compound; symmetry; case; measured; method; remark; result
Sr3Mg2Ag2As4; P-3m1; -; -; r2SCAN; -; theoretical lowest direct bandgap 0.505 eV
monoclinic CsSiH; P21/m; -; -; PBEsol; -; electron band mass 0.32 m_e
monoclinic C4H4I2HgN2; C2/c; -; -; r2SCAN+D3(BJ); -; theoretical E_gap 2.1 eV
triclinic Mg3Zn3S5Se; P1; -; -; r2SCAN; -; electron band mass 0.23 m_e
L12 TaCo3; -; uniaxial strain ε = -1.5% along [111]; unstrained TaCo3 (Pm-3m): volume 12.36 Å³/atom (diffraction); r2SCAN; -; V/N 12 Å3/atom
trigonal In2Ga3Al3As8; P3m1; ordering with P3m1 symmetry, 40% of pairs unlike; -; GFN1-xTB (tight binding); -; V/N 23 Å3/atom
orthorhombic FeCo2Ni2Pt; Amm2; ordering with Amm2 symmetry, 71% of pairs unlike; -; PBEsol; -; V/N 11 Å3/atom
cubic cobaltic oxide (Co2O3); Ia-3; cell parameters taken from Mn2O3; -; PBEsol+SOC; -; magnetization M 0.6 μ_B/atom
C14H18Ag2Cl4P2; C2/m; -; -; SCAN+rVV10; doubtful: it includes the strain energy of another functional's geometry; E_form -0.1 eV/atom
Mg4La2AuAg; Amm2; Amm2 order with 44% unlike pairs; -; PBEsol; -; V/N 24 Å3/atom
monoclinic In2F3; C2/m; -; -; PBEsol; without LO-TO splitting; top zone-centre optical mode 372 cm^-1
TiAu4; I4/m; -; a = 6.485, c = 4.002 Å (tI10); r2SCAN; -; "cell length a 6.535 angstrom; lattice parameter c 3.970 angstrom; crystallographic density D_x 16.37 g/cm3; mean nearest-neighbour distance 2.807 angstrom; minimum Au–neighbor distance d_min 2.798 angstrom"
HgZn3Se4; P-4m2; -; -; PET-OMat-S (machine-learned potential); -; V/N 25 Å3/atom
hexagonal KBaSb; P-62m; -; -; MS2; -; V/N 41 Å3/atom
Zr4O2SbS; P-6m2; -; -; r2SCAN; -; E_form -1.8 eV/atom
trigonal Ti3IrCo2; P-3m1; -; -; PBEsol; -; V/N 13 Å3/atom
CuCN; R3m; -; -; r2SCAN+D3(BJ); -; electron band mass 0.51 m_e
monoclinic Yb3Ag2HgGe3; Cm; -; -; HSE06; doubtful: it includes the strain energy of another functional's geometry; E_form -0.4 eV/atom
orthorhombic Ru5Ga3; Cmmm; -; -; PBEsol; -; magnetization M 0.2 μ_B/atom
Ca2GeS4; P21/m; -1.2% uniaxial strain along [001]; -; HSE06; -; theoretical E_gap 3.3 eV
monoclinic BaAu2Bi2; P21/m; -; -; r2SCAN; -; V/N 29 Å3/atom
CrCl6; P-31m; -; -; r2SCAN+D3(BJ); -; "density of states within about 0.2 eV of the Fermi energy 0.853 states/eV per atom; highest spin magnetic moment among all atomic sites 2.278 μ_B"
cubic Yb2FeH6; Fm-3m; -; -; PBEsol; -; "real part of the complex refractive index at 193 nm 1.974; imaginary part of the refractive index at 193 nm 1.219; static refractive index n(0) averaged over directions 2.256; birefringence (n_e − n_o) 0.000"
rhombohedral Nb6Pt7; R-3m; -; -; PET-OMat-S (machine-learned potential); -; lowest zone-center optical phonon frequency (negative if imaginary) 31.44 cm^-1